Calculated properties

PET-OMAD-S (machine-learned potential) predicts that MoNZr in P4/nmm has a cell volume per atom of 13.1 Å³ per atom.
LDA predicts that Br2CdI4InRb in C2 (remark: doubtful: it relaxed to a cell whose proportions differ from the given one's by over 8%) has a cell volume per atom of 36.5 Å³ per atom.
PBEsol gives Au2Pt in P-3m1 a cell volume per atom of 16.2 Å³ per atom.
MACE-MPA-0 (machine-learned potential) gives Fe4Mn4Ni2PdPt in Cm a cell volume per atom of 12.7 Å³ per atom.
r2SCAN predicts that TaAl6 in I4/mmm has a cell volume per atom of 16.2 Å³ per atom.
r2SCAN predicts that GaNbO6Sr2 in I4/m has a cell volume per atom of 12.3 Å³ per atom.
r2SCAN predicts that N4TiV3 in Pm-3m has a cell volume per atom of 8.9 Å³ per atom.
PBEsol gives Co3NiPd in Cmcm a cell volume per atom of 11.4 Å³ per atom.
PET-OMat-S (machine-learned potential) gives CuHfPdTi in P4mm a cell volume per atom of 16.3 Å³ per atom.
r2SCAN+D3(BJ) gives Hf3S4Te2 in C2/m a cell volume per atom of 26.4 Å³ per atom.
PBEsol gives ordered K1.5Na0.5AuAs in Pm a cell volume per atom of 27.3 Å³ per atom.
MACE-MPA-0 (machine-learned potential) gives GeLaRh in P6_3/mmc a cell volume per atom of 22.7 Å³ per atom.
r2SCAN+D3(BJ) predicts that Mo2S3Se3V in Cm has a cell volume per atom of 18.9 Å³ per atom.
PBEsol predicts that Hg2In3Li3S2Se6 in P1 has a cell volume per atom of 25.6 Å³ per atom.
MACE-MPA-0 (machine-learned potential) predicts that AlAu8 in C2/m has a cell volume per atom of 17.8 Å³ per atom.
N12 gives ordered In0.1Ga0.7Al0.2As0.2Sb0.8 in Pm a cell volume per atom of 28.0 Å³ per atom.
PET-OMat-S (machine-learned potential) gives Co6Pt2Ni in C2/m a cell volume per atom of 12.0 Å³ per atom.
In experiments on AlO2Rb (Fd-3m), the volume is 15.47 Å³/atom (diffraction). r2SCAN predicts that AlO2Rb in I-42d has a cell volume per atom of 15.5 Å³ per atom.
Measurements on Br6K2Os (Fm-3m) find a volume of 30.35 Å³/atom (diffraction). HSE06 predicts that Br6K2Os in C2/m has a cell volume per atom of 32.6 Å³ per atom.
PET-OMat-S (machine-learned potential) gives CuGaGe3 in P3_121 a cell volume per atom of 18.2 Å³ per atom.
r2SCAN gives SbSc2Se in P-6m2 a cell volume per atom of 23.4 Å³ per atom.
HSE06 predicts that Cl6NbRb in R-3 has a cell volume per atom of 30.5 Å³ per atom.
PBEsol predicts that Ge2Mo3SiTi3 in P-62m has a cell volume per atom of 15.1 Å³ per atom.
PET-OMat-S (machine-learned potential) gives Ta2NiPtSi2 in P-4m2 a cell volume per atom of 16.5 Å³ per atom.
PET-OMat-S (machine-learned potential) predicts that GeSc2Te4 in I-4m2 has a cell volume per atom of 29.5 Å³ per atom.
Measurements on CuO (C2/c) find a volume of 10.13 Å³/atom (diffraction). r2SCAN gives rock salt CuO a cell volume per atom of 9.2 Å³ per atom.
r2SCAN gives Ba2H2Se in P-3m1 a cell volume per atom of 27.5 Å³ per atom.
Experimentally, Ta (Im-3m) has a volume of 18.06 Å³/atom (diffraction). PET-MAD-S 1.6 (machine-learned potential) gives alpha-Ta a cell volume per atom of 18.1 Å³ per atom.
HSE12 gives CoMo5Ta6 in Immm a cell volume per atom of 16.1 Å³ per atom.
HSE06 predicts that ordered K0.5Rb0.5Co2Se2 in Cmmm (remark: doubtful) has a cell volume per atom of 22.6 Å³ per atom.
When Cl4KTl (I41/a) is measured, the volume is 30.33 Å³/atom (diffraction). PET-OMAD-S (machine-learned potential) gives Cl4KTl in I4_1/a a cell volume per atom of 30.2 Å³ per atom.
r2SCAN gives ScPbIO6 in P312 a cell volume per atom of 14.7 Å³ per atom.